Simulation summary

Q: What does mBJ give for Ge5S2SeTe2 (C2/m)?
A: The calculated lowest direct bandgap is 0.394 eV.

Q: What does DD-RSH-CAM give for CuBS2 (#4) (uniaxial [001] strain of +0.75%)?
A: The calculated lowest direct bandgap is 2.610 eV.
When unstrained CuBS2 (I-42d) is measured, the band gap is 3.61 eV (powder, UV-Vis diffuse reflectance).

Task: estimate the HISS result for C8H10P2 (#14).
Answer: calculated lowest direct bandgap 4.952 eV

Task: estimate the TASK result for CdTe (#136).
Answer: calculated lowest direct bandgap 2.170 eV
Experimentally, CdTe (F-43m) has a band gap of 1.44 eV.

Q: What does DD-r²SCANH give for MgS (P42/mnm)?
A: The calculated lowest direct bandgap is 5.577 eV.

Task: estimate the vdW-DF-cx result for GeZrO3 (#160).
Answer: calculated lowest direct bandgap 3.543 eV

Task: estimate the M05-2X result for La2PbI2 (#166) (+1% (001) biaxial strain).
Answer: calculated lowest direct bandgap 3.129 eV and median optical transition energy 6.087 eV

Task: estimate the HSE06 hybrid DFT result for LaY5Sc2O12 (#1) (under 6 GPa pressure).
Answer: calculated lowest direct bandgap 6.254 eV and median optical transition energy 10.60 eV

Q: What does evGW0@r²SCAN give for scheelite-type CaMoO4 (#88) (sheared by +6.75% between the [110] and [001] axes)?
A: The calculated lowest direct bandgap is 6.079 eV.
When unstrained CaMoO4 (I41/a) is measured, the band gap is 4.76 eV (single crystal, optical absorption edge).

Task: estimate the HSE06 hybrid DFT result for CaS2 (Pna21).
Answer: calculated lowest direct bandgap 3.281 eV

Task: estimate the DFT-LDA result for Pb3SnSe2Te2 (#99).
Answer: calculated lowest direct bandgap 0.347 eV

Q: What does evGW@r²SCAN give for SnTeS4 (P2/m) (+3% shear strain between [100] and [010])?
A: The calculated lowest direct bandgap is 1.897 eV.

Task: estimate the DFT-LDA result for rhodochrosite (MnCO3) (R-3c).
Answer: calculated lowest direct bandgap 2.029 eV

Q: What does MN15-L give for MgCd3SeTe3 (P3m1)?
A: The calculated lowest direct bandgap is 1.022 eV.

Task: estimate the DD-RSH-CAM result for O2BrF (#9) (under 3 GPa pressure).
Answer: calculated lowest direct bandgap 6.064 eV

Task: estimate the HSE06 hybrid DFT result for a sheet of GaB3N2P2 (+2% uniaxial strain in its plane, at right angles to a shortest lattice vector).
Answer: calculated lowest direct bandgap 3.083 eV, strain energy 5.047 meV per atom and σ_2D (uniaxial, tensile positive) 3.949 N/m